DFT results

LiSrTiH6 [F-43m] (-1% uniaxial strain along [111]) was studied in DFT-PBEsol, where its mean atomic volume equals 12.0 A^3/atom.
tetragonal Ge2Os2Th [#139] was studied in r²SCAN+rVV10, where its mean atomic volume equals 18.3 A^3/atom.
tetragonal ordered Hf0.25Zr0.75S2 [#115] was studied in MACE-MPA-0 (machine-learned potential), where its mean atomic volume equals 20.9 A^3/atom.
cubic FeO6Pb2Ta [#225] ([001] axis strained uniaxially by -2%) was studied in DFT-PBE (remark: not the ground state), where its mean atomic volume equals 12.4 A^3/atom.
Measurements on F2Hg (Fm-3m) find a volume of 14.17 Å³/atom (diffraction). Within DFT-PBEsol, fluorite-type F2Hg is found to have a mean atomic volume of 14.2 A^3/atom.
trigonal PbSiSn [#156] was studied in DFT-PBE, where its mean atomic volume equals 32.8 A^3/atom.
TaWRu3Co3 [P4mm] was studied in MACE-MPA-0 (machine-learned potential), where its mean atomic volume equals 13.4 A^3/atom.
When FeTe2 (Pnnm) is measured, the volume is 21.44 Å³/atom (diffraction). Within DFT-PBE, marcasite FeTe2 [Pnnm] is found to have a mean atomic volume of 21.4 A^3/atom.
In the lab, unstrained O2Si (P63/mmc) shows a volume of 15.23 Å³/atom (diffraction). high tridymite (O2Si) ([0001] axis strained uniaxially by -0.8%) was studied in PET-OMAD-S (machine-learned potential), where its mean atomic volume equals 17.1 A^3/atom.
tetragonal ordered MgS0.5Te0.5 [#123] was studied in optB88-vdW, where its mean atomic volume equals 22.9 A^3/atom.
In the lab, NZr (Fm-3m) shows a volume of 11.99 Å³/atom (diffraction). rock-salt NZr was studied in LAK, where its mean atomic volume equals 12.4 A^3/atom.
Within DFT-PBEsol, orthorhombic BNO2 [#25] is found to have a mean atomic volume of 9.2 A^3/atom.
ZrTi3O8 [C222] (-1.5% biaxial strain in the (010) plane) was studied in rigid-ion Morse (force field), where its mean atomic volume equals 12.0 A^3/atom.
Within Stillinger-Weber (force field), orthorhombic ordered HgSe0.8Te0.2 [#44] is found to have a mean atomic volume of 29.2 A^3/atom.
Within DFT-PBE, SnGeSi6 [Cm] (+0.8% biaxial strain in the (010) plane) is found to have a mean atomic volume of 22.9 A^3/atom.
ZrTi2N3 [P-3m1] (P3m1 order with 33% unlike pairs) was studied in PET-OMat-S (machine-learned potential), where its mean atomic volume equals 10.5 A^3/atom.
Within DFT-PBEsol, T2-B2SiTa5 is found to have a mean atomic volume of 13.8 A^3/atom.
Within WC, orthorhombic AsGa3N2 [#44] is found to have a mean atomic volume of 14.8 A^3/atom.
When GeO2 (P42/mnm) is measured, the volume is 9.20 Å³/atom (diffraction). β-quartz GeO2 [P6222] was studied in SevenNet-0 (machine-learned potential), where its mean atomic volume equals 16.8 A^3/atom.
tetragonal Au3Bi2In3N2 [#99] was studied in DFT-PBEsol, where its mean atomic volume equals 20.6 A^3/atom.
Zn4Se2STe [Pm] was studied in PET-MAD-S 1.6 (machine-learned potential), where its mean atomic volume equals 23.3 A^3/atom.
Within DFT-PBEsol, trigonal O9Sr3Ti2Zr [#164] (-0.75% (11-20) biaxial strain) is found to have a mean atomic volume of 12.4 A^3/atom.
Experiment gives unstrained CSi (27-layer polytype, R3m) a volume of 10.34 Å³/atom (diffraction). Within DFT-PBE, 27R-CSi ([1-100] axis strained uniaxially by -0.75%) is found to have a mean atomic volume of 10.4 A^3/atom.
HfC [P63mc] was studied in DFT-PBE, where its mean atomic volume equals 15.9 A^3/atom.